Simulation summary

Crystal, Symmetry, Case, Theory, Remark, Result, experimental value
orthorhombic ordered Ag4Br0.5Cl0.5, No. 38, -, rev-vdW-DF2, -, calculated band-gap energy 0.0 eV, -
monoclinic ScBiCa2Ge2O9, No. 14, -, r²SCAN, -, formation enthalpy -2.5 eV atom⁻¹, -
monoclinic AlBS3(100) surface, No. 9, -, r2SCAN+rVV10, -, surface energy per unit area 0.4 J m⁻², -
orthorhombic palladium dibromide (PdBr2), No. 62, -, strained cells' stresses (r2SCAN), -, P-wave modulus M as provided to AMSET 14 GPa, -
cubic Mo2BiNaO6, No. 225, -, r²SCAN, -, magnetic moment per atom 0.0 μ_B/atom, -
Cd2GeTe2Se, R3m, -, r²SCAN, -, r2SCAN-calculated ε_inf 11.37, -
tetragonal ordered MgSe0.5S0.5, No. 122, -, r²SCAN, -, calculated band-gap energy 3.6 eV, -
tetragonal Zn2LiCsTe3(112) surface, No. 131, -, r2SCAN+rVV10, -, IP 4.8 eV, -
ScGe3, Pm-3m, (111) surface, r²SCAN, -, surface energy per unit area 0.4 J m⁻², -
BiHf4S3, P-6m2, spin-orbit: if heavy, "the Boltzmann equation for a metal (on r2SCAN's electron-phonon coupling, with PBEsol's spin-orbit correction)", -, "phonon contribution to the electrical resistivity at room temperature 62.38 μΩ-cm; r2SCAN electron-phonon resistivity at room temperature in the lowest-resistivity direction, including any SOC correction 45.08 μΩ-cm; r2SCAN electrical resistivity anisotropy ratio (max/min, including any SOC correction) 5.95; electron mean free path λ at room temperature (r2SCAN, with any SOC correction) 6.2 nm; r2SCAN Drude scattering time τ of electrons at room temperature, including any SOC correction 10.3 fs; line resistivity at 8 nm linewidth and 300 K (square cross-section, r2SCAN with any spin-orbit coupling correction) 66.6 μΩ-cm", -
rhombohedral Y2LaCa3Se2S3I2, No. 160, -, r2SCAN+rVV10, -, magnetic moment per atom 0.0 μ_B/atom, -
rhombohedral InRh3Ca2, No. 166, -, r²SCAN, -, calculated band-gap energy 0.0 eV, -
Tl3AsS3, P213, (100) surface, r2SCAN+rVV10, -, IP 4.6 eV, -
rhombohedral NaKHCl, No. 160, -, r²SCAN, -, formation enthalpy -1.2 eV atom⁻¹, -
ZnBe4Te5, R3m, -, r²SCAN, -, mean atomic volume 24 A^3/atom, -
monoclinic Ni5O8, No. 10, temperature: 300, Boltzmann equation in r2SCAN+U, -, mode-averaged phonon linewidth normalized by frequency at room temperature in r2SCAN with a Hubbard U correction 0.7 %; off-diagonal share of the phonon thermal conductivity at room temperature in an r2SCAN+U BTE calculation 1.81 %, -
orthorhombic SnIr3Fe2, No. 65, -, r²SCAN, -, magnetic moment per atom 0.0 μ_B/atom, -
tetragonal SnBeSb2, No. 115, -, r2SCAN+rVV10, -, formation enthalpy 0.0 eV atom⁻¹, -
CrTiN2, Cmcm, -, r²SCAN, -, density 5.38 g/cm^3; decomposition energy ΔEd (compound minus competing phases) 214 meV atom⁻¹; cohesive energy (E_coh) 5.63 eV atom⁻¹; total DOS at the Fermi energy 0.16 per eV per atom, -
BiBO3, Cc, (001) surface, r²SCAN, -, surface energy per unit area 0.7 J m⁻², -
monoclinic boron monosulfide (BS), No. 12, -, optB86b-vdW, -, calculated band-gap energy 2.4 eV, "BS (rhombohedral layered r-BS, R-3m): band gap 3.1 eV (powder, 300 K, UV-visible absorption spectroscopy)"
orthorhombic NaRb2SbSe2S2, No. 42, -, r2SCAN+rVV10, -, "max. k_t² 13.9 %; maximum longitudinal piezoelectric stress coefficient 0.52 C/m²; largest transverse piezoelectric stress coefficient e31,f of a film clamped in plane 0.81 C/m²; piezoelectric voltage coefficient g33 along the direction of its maximum 510.9 mV m/N; maximum piezoelectric energy-harvesting FOM (e31,f)²/(ε_0ε_r) 7.4 GPa; dh 3.5 pC/N", -
tetragonal LaCaLi5Te2, No. 129, -, r²SCAN, the magnetic order is undecided, maximum magnetic moment on an individual atom 0.04 μB; magnetization 0.02 T; Fermi-level spin polarization magnitude 14 %, -
orthorhombic VTi2O6, No. 31, -, r2SCAN+U, -, formation enthalpy -3.0 eV atom⁻¹, -
orthorhombic YNbO8Se2, No. 64, -, "r2SCAN, of the electrons alone, at long wavelengths", -, linear birefringence 0.250; refractive index 2.030, -
hexagonal MgSrOTe, No. 186, -, r²SCAN, -, formation enthalpy -2.1 eV atom⁻¹, -
monoclinic TiHf2N2, No. 12, -, r²SCAN, -, density 11.04 g/cm^3; decomposition energy ΔEd (compound minus competing phases) 28 meV atom⁻¹; cohesive energy (E_coh) 7.01 eV atom⁻¹; total DOS at the Fermi energy 0.37 per eV per atom, -
hexagonal francium hydride (FrH), No. 194, -, r²SCAN, -, r2SCAN-calculated ε_inf 2.70, -
rhombohedral Hf12Mg3YC4N12, No. 166, -, r²SCAN, -, formation enthalpy -1.7 eV atom⁻¹, -
monoclinic Ga2TlI3(100) surface, No. 11, -, r2SCAN+rVV10, -, surface energy per unit area 0.2 J m⁻², -
orthorhombic Pd3CuO4, No. 53, temperature: 300, Boltzmann equation in r2SCAN+rVV10, without scattering by spins, average lattice thermal conductivity at room temperature (r2SCAN+rVV10) 57.0 W/mK; smallest principal value of the lattice thermal conductivity tensor at room temperature from the Boltzmann transport equation with r²SCAN 52.38 W/mK; ratio of largest to smallest principal lattice thermal conductivity at room temperature from the phonon Boltzmann equation at the r²SCAN level 1.14, -
orthorhombic potassium metavanadate (KVO3), No. 28, -, HSE06, -, calculated band-gap energy 4.7 eV, "KVO3 (Pbcm): band gap 3.1 eV (powder, 295 K, diffuse reflectance)"